| formula | symmetry | functional | result | experimental value |
|---|---|---|---|---|
| Ge1 S4 Sc2 | No. 62 | DFT-HSE06 | calculated minimum direct band gap 1.95 eV; calculated band-gap energy (incl. SOC) 1.88 eV | - |
| Rb3Zr2I6Br | C2/c | DFT-HSE06 | calculated minimum direct band gap 1.03 eV | - |
| trirutile-type MgTa$_{2}$O$_{6}$ | - | DFT-HSE06 | calculated minimum direct band gap 4.48 eV; calculated band-gap energy (incl. SOC) 4.45 eV | optical gap 4.28 eV (at an unstated temperature, from the absorption edge in transmission, on a single crystal) |
| ordered K$_{0.875}$Li$_{0.125}$Si | No. 205 | DFT-HSE06 | calculated minimum direct band gap 2.40 eV | - |
| O4 Te1 Zn1 | No. 14 | DFT-HSE06 | calculated minimum direct band gap 2.70 eV; calculated band-gap energy (incl. SOC) 2.71 eV; density 6.29 g/cc; signed distance to the hull of all other phases (positive above) -19 meV/atom | - |
| Al2 O9 V4 | No. 165 | DFT-HSE06 | calculated minimum direct band gap 2.22 eV | - |
| As2 Cd1 Sn1 | No. 10 | r²SCAN+rVV10 | calculated minimum direct band gap 0.19 eV | As2 Cd1 Sn1 (chalcopyrite, I-42d): band gap 0.26 eV (0 K) |
| I1 Pb1 Sb1 Se1 Te1 | No. 150 | DFT-HSE06 | calculated minimum direct band gap 1.00 eV | - |
| Ir1 La1 Se3 | No. 62 | r²SCAN+rVV10 | calculated minimum direct band gap 0.76 eV | - |
| Ga3 Li1 N2 O2 | No. 26 | DFT-HSE06 | calculated minimum direct band gap 3.51 eV; calculated band-gap energy (incl. SOC) 3.51 eV; density 5.17 g/cc; signed distance to the hull of all other phases (positive above) 9 meV/atom | - |
| B16 N16 O6 Ti3 | No. 147 | DFT-HSE06 | calculated minimum direct band gap 2.13 eV | - |
| O5 Sn1 Th2 | No. 164 | DFT-HSE06 | calculated minimum direct band gap 3.13 eV | - |